Computed values

ScTaO4 (Pnc2) was studied in PBEsol, where its volume equals 11.5 Å³ per atom.
hexagonal diamond (carbon) was studied in MACE-MPA-0 (machine-learned potential), where its volume equals 5.8 Å³ per atom. In experiments on it, the volume is 5.56 Å³/atom (diffraction).
Within SevenNet-l3i5 (machine-learned potential), Ba3SrTa2O9 (No. 164) is found to have a volume of 16.1 Å³ per atom. In the lab, Ba3SrTa2O9 (P63/mmc) shows a volume of 16.34 Å³/atom (diffraction).
zirconium carbosulfide MAX phase (+1.2% (11-20) biaxial strain) was studied in r2SCAN, where its volume equals 15.8 Å³ per atom. Experiment gives unstrained Zr2CS (P63/mmc) a volume of 15.12 Å³/atom (diffraction).
PtCoO2 (R-3m) (+0.75% biaxial strain in the (11-20) plane) was studied in PBEsol, where its volume equals 10.2 Å³ per atom.
Ti2PtPdSi4 (No. 6) (at 5 gigapascals) was studied in PBE, where its volume equals 14.5 Å³ per atom.
KLaNbRuO6 (No. 216) (+1.5% [111] uniaxial strain) was studied in PBEsol, where its volume equals 12.3 Å³ per atom.
Within PBE, CoIr2 (P-3m1) (+3% biaxial strain in the (0001) plane) is found to have a volume of 14.1 Å³ per atom.
K4ZnAsP (No. 160) (-1.5% [11-20] uniaxial strain) was studied in r2SCAN, where its volume equals 35.0 Å³ per atom.
Fe8CoNi3 (No. 164) was studied in PBEsol, where its volume equals 10.8 Å³ per atom.
Hf2W3N5 (No. 139) was studied in LDA, where its volume equals 10.4 Å³ per atom.
Li2SrSiO4 (P3121) (at 15 GPa) was studied in rigid-ion Morse (force field), where its volume equals 10.4 Å³ per atom.
Within r2SCAN, ordered W0.25Mo0.75N (No. 12) is found to have a volume of 10.1 Å³ per atom.
Within SevenNet-l3i5 (machine-learned potential), Ag7AuIn4 (No. 187) (at 8 gigapascals) is found to have a volume of 18.3 Å³ per atom.
Li2ZrTeO6 (No. 146) (+0.8% (0001) biaxial strain) was studied in SevenNet-0 (machine-learned potential), where its volume equals 11.3 Å³ per atom. In experiments on unstrained Li2ZrTeO6 (R3), the volume is 10.70 Å³/atom (diffraction).
MgBa2TeO6 (No. 225) was studied in SevenNet-l3i5 (machine-learned potential), where its volume equals 14.0 Å³ per atom.